Crystal; Space group; System; Theory; Remark; Cell volume per atom [Å³/atom]; expt.
Cu₂GeTe₃ (copper germanium telluride); Imm2, orthorhombic; (010) plane strained biaxially by -1%; HSE06; -; 27; -
BaYNi₂Si₂; P4mm, tetragonal; -; HSE06; doubtful: it relaxed to a cell whose proportions differ from the given one's by over 8%; 22; -
Ta₇W; Cmmm, orthorhombic; -; SevenNet-l3i5 (machine-learned potential); -; 18; -
InAl₂NAs₂; I-4m2, tetragonal; (001) plane strained biaxially by +2%; MS2; -; 19; -
SrPbLaTaO₆; Cm, monoclinic; -; r²SCAN; -; 15; -
B2 NiMn; Pm-3m, cubic; -; r2SCAN+rVV10; -; 12; volume = 13.23 Å³/atom (diffraction)
Ti2Nb; I4/mmm; -; PBEsol; -; 17; -
V₃C₂N; C2/m, monoclinic; -; GFN1-xTB (tight binding); -; 9; -
In7Sn2; P-31m; +1.6% biaxial strain in the (11-20) plane; r2SCAN+SOC; -; 27; -
NaGaGeSe₂S₂; C2, monoclinic; -; PET-OMAD-S (machine-learned potential); -; 26; -
ordered LiGaSe₁.₅S₀.₅; C2, monoclinic; -; WC; -; 22; -
Li₂TlAsO₄; I-42m, tetragonal; -; PBEsol; -; 13; -
molybdenum(VI) oxide-II; P2₁/m, monoclinic; uniaxial strain ∥ [001]: +1.5%; r2SCAN+rVV10; -; 12; unstrained MoO3 (Pnma): volume = 12.69 Å³/atom (diffraction)
ScYS₃; R3c, rhombohedral; -; PBEsol; -; 22; -
NbPt₂Ni; C2/m, monoclinic; -; HSE06; -; 15; -
LaZrZn₂Sb₂; P-3m1, trigonal; -; HSE06; -; 23; -
K₂SCl₆; Fm-3m, cubic; -; LDA; -; 23; -
ordered InSb₀.₇₅P₀.₂₅; Cm, monoclinic; -; HISS; -; 32; -
antiperovskite Sr₃NSb; -; (001) plane strained biaxially by -1%; AM05; -; 27; -
Mn₅Pt; Cmmm, orthorhombic; -; PBEsol; doubtful; 12; -
Ca₃MgSe₄; P-43m, cubic; -; PBEsol+D3(BJ); -; 31; -
SrMgGa₄; P6/mmm, hexagonal; -; r²SCAN; -; 21; -
MgAg2GeO4; I-4; -; PBEsol; -; 14; -
L12 MnNi₃; -; uniaxial strain ∥ [110]: +2%; r²SCAN; -; 11; unstrained MnNi3 (Pm-3m): volume = 11.60 Å³/atom (diffraction)